Calculated properties

When the (10-10) facet of Ta2NbN3 (P-62m) (t_film = 9.0 Å) is calculated with PBEsol, the vacuum work function is 4.7 eV.
When the (010) facet of TiTaNbC3 (Imm2) (t_film = 4.4 Å) is calculated with PBEsol, the vacuum work function is 3.6 eV.
When the (11-20) facet of Co3ZnSi5 (P3m1) (t_film = 7.6 Å) is calculated with WC, the vacuum work function is 4.5 eV.
When the (110) facet of L10 AuCu (t_film = 4.0 Å) is calculated with r2SCAN, the vacuum work function is 5.1 eV.
When the (110) facet of Fe4Co (I4/m) (t_film = 13.5 Å) is calculated with BLYP, the vacuum work function is 3.3 eV.
When the (11-20) facet of HfNbCN (R3m) (t_film = 9.5 Å) is calculated with PBE, the vacuum work function is 3.4 eV.
We ran BLYP on the (110) facet of RuRhAl2 (P4/mmm) (t_film = 8.4 Å) and found that its vacuum work function is 4.3 eV.
When the (001) facet of Zintl phase NaTl (t_film = 11.2 Å) is calculated with PBE+D3(BJ), the vacuum work function is 2.9 eV.
When the (0001) facet of trigonal Te (P3121) (t_film = 10.0 Å) is calculated with r2SCAN, the vacuum work function is 4.6 eV. Measurements on Te (P3121) find a work function of 4.8 eV (approximate value).
When the (110) surface of B2 NiAl (Pm-3m) (18.4 Å film) is calculated with PBEsol, the vacuum work function is 4.8 eV. When it is measured, the work function is 4.8 eV (single crystal, (110) face).
We ran PBE on the (100) surface of rutile VO2 (P42/mnm) (11.3 Å film) and found that its vacuum work function is 5.6 eV. In experiments on VO2 (P21/c), the work function is 4.81 eV.
When the (010) facet of NbWGe2Si2 (Amm2) (t_film = 7.0 Å) is calculated with PBEsol, the vacuum work function is 4.4 eV.
We ran PBE on the (110) surface of ScVSi4 (F222) (8.3 Å film) and found that its vacuum work function is 3.9 eV.
When the (001) surface of ZrTi2N3 (Immm) (13.8 Å film) is calculated with r2SCAN, the vacuum work function is 3.2 eV.
We ran LDA on a sheet of MoSeTe (P3m1) (number of layers: 4) (remark: doubtful) and found that its vacuum work function is 4.4 eV.
We ran PBE on the (110) facet of B1 ZrN (t_film = 6.4 Å) and found that its vacuum work function is 2.9 eV. Measurements on ZrN (Fm-3m) find a work function of 3.9 eV.